Q: What does r2SCAN0 give for NdAlO3 (R-3c)?
A: The volume is 10.4 Å3/atom.
Measurements on it find a volume of 10.69 Å³/atom (diffraction).

Q: What does HSE06 give for Cs2CdGe3S8 (P212121)?
A: The volume is 31.5 Å3/atom.
Experimentally, Cs2CdGe3S8 (P212121) has a volume of 28.32 Å³/atom (293 K, diffraction).

Task: estimate the r²SCAN result for TlCr5Se8 (C2/m).
Answer: volume 21.8 Å3/atom
In the lab, TlCr5Se8 (C2/m) shows a volume of 20.76 Å³/atom (diffraction).

Task: estimate the vdW-DF3-opt2 result for reedmergnerite (NaSi3BO8).
Answer: volume 11.4 Å3/atom
When it is measured, the volume is 11.33 Å³/atom (diffraction).

Task: estimate the r²SCAN result for Ru3Sn7 (Im-3m).
Answer: volume 20.8 Å3/atom
Experimentally, Ru3Sn7 (Im-3m) has a volume of 20.46 Å³/atom (293 K, diffraction).

Q: What does PBEsol give for ZnBr2 (I41/acd)?
A: The volume is 31.1 Å3/atom.
Measurements on it find a volume of 29.42 Å³/atom (diffraction).

Task: estimate the OFR2 result for Tl6SeI4 (P4/mnc).
Answer: volume 36.5 Å3/atom
Measurements on it find a volume of 37.04 Å³/atom (diffraction).

Task: estimate the HSE06+D3 result for C15 LuRh2 (Fd-3m).
Answer: volume 16.2 Å3/atom
As measured, it has a volume of 16.99 Å³/atom (diffraction).